Computed values

Calculations on VGaF6 (R-3) (+2.25% biaxial strain in the (0001) plane, other dimensions held) with HSE06 yield a maximum spin magnetic moment on a single atom of 1.669 μB.

With r2SCAN+SOC, we obtain for LiRuF6 (R-3) a maximum spin magnetic moment on a single atom of 2.166 μB and a magnitude of the largest atomic orbital magnetic moment of 0.033 μB.

Calculations on Ge2MnSe4 (R-3m) (at p = 1 GPa) with HSE12s yield a maximum spin magnetic moment on a single atom of 4.381 μB.

Calculations on TiMoS3Te (P3m1) (at p = 4 GPa) with HSEsol yield a maximum spin magnetic moment on a single atom of 0.514 μB.

Calculations on manganese(II) selenide (MnSe) (Pmc21) (at the lattice parameters of MnS) with PBEsol+U yield a maximum spin magnetic moment on a single atom of 4.296 μB.

With r2SCAN, we obtain for nickel(II) orthosilicate (Ni2SiO4) (Fd-3m) ((111) in-plane biaxial strain of +3%, no out-of-plane cell relaxation) a maximum spin magnetic moment on a single atom of 1.693 μB, an energy relative to the unstrained structure of 25.40 meV atom⁻¹ and a half-trace of the in-plane stress tensor (compression negative) of 13.68 GPa. Measurements on Ni2SiO4 (Pnma) find an ordered moment of 2.08 μB (for Ni, the larger of two sites' moments, at 2 K, by neutron diffraction, on a powder).

Calculations on Ca2FeO3 (Immm) with optB86b-vdW (remark: doubtful) yield a maximum spin magnetic moment on a single atom of 2.125 μB.

Calculations on NiWO4 (P2/c) (+1.5% biaxial strain in the (010) plane) with optB88-vdW (remark: not the ground state) yield a maximum spin magnetic moment on a single atom of 1.567 μB. Experimentally, NiWO4 (P2/c) has an ordered moment of 2.25 μB (for Ni, by neutron diffraction, on a single crystal).

Calculations on Sr2CoZnO2Se2 (P3m1) (-0.5% [11-20] uniaxial strain) with LDA+U (remark: not the ground state) yield a maximum spin magnetic moment on a single atom of 2.456 μB.

Calculations on NiPtF6 (R-3) with r2SCAN yield a maximum spin magnetic moment on a single atom of 1.735 μB.

With LDA+U, we obtain for Sr2MnSnO6 (I4/m) (+1.2% isotropic strain within the (001) plane) a maximum spin magnetic moment on a single atom of 2.855 μB.

Calculations on Mg4MnSe2Te3 (Imm2) with vdW-DF2 (remark: not the ground state) yield a maximum spin magnetic moment on a single atom of 4.218 μB.

Calculations on ZrNb2ReS8 (P3m1) with HISS yield a maximum spin magnetic moment on a single atom of 0.668 μB.

Calculations on Mn2CoAl (F-43m) (shear strain of +1.5% between the [110] and [001] directions) with r2SCAN+rVV10 (remark: doubtful: the run may have ended in a false, metastable or unconverged electronic or spin state) yield a maximum spin magnetic moment on a single atom of 3.655 μB.

With TPSS, we obtain for IrWO4 (I41md) (remark: doubtful: a missing or small moment may come from starting with too little spin, or none) a maximum spin magnetic moment on a single atom of 0.000 μB.

Calculations on VSi2I6 (C2/m) with LC-ωPBE yield a maximum spin magnetic moment on a single atom of 2.815 μB.